First-principles data

Compound; Symmetry; Case; lab value; Theory; Remark; Result
Ba2SO5; No. 12; -; -; SevenNet-l3i5 (machine-learned potential); -; bulk modulus 34 GPa
L12 CuNi3 (111); -; 4.0 Å film; -; MEAM (force field); -; surface energy 1.44 J/m²
Zr4AlPb; P-6m2; (11-20) surface, 5.0 Å film; -; DFT-PBEsol; -; "mean distance to the nearest neighbour 2.891 Å; distance between the film's outermost nuclei 3.535 Å; shortest distance between two atoms 2.805 Å"
LiCd; No. 227; Mn_Li defect, 1 in 16; -; DFT (LDA); -; "density of states within about 0.4 eV of the Fermi level 0.364 states/eV per atom; spin polarisation near the Fermi level -11.50 %; net spin moment of the cell 3.981 μB; largest spin moment on one atom 3.590 μB"
In3Al2P5; R3m; (11-20) surface, 4.0 Å film; -; DFT-PBE; -; ionization energy 5.55 eV
Ti2GeSi3; C2; (100) surface, 4.2 Å film; -; DFT-PBEsol; -; work function 4.30 eV
SnGeSe4; C2/m; -; -; r²SCAN+rVV10; doubtful: the gap is so narrow that the bands may be inverted; electron effective mass 0.26 electron masses
LaBO3; Pnma; -; volume = 12.52 Å³/atom (diffraction); SevenNet-l3i5 (machine-learned potential); -; volume 12.6 Å³ per atom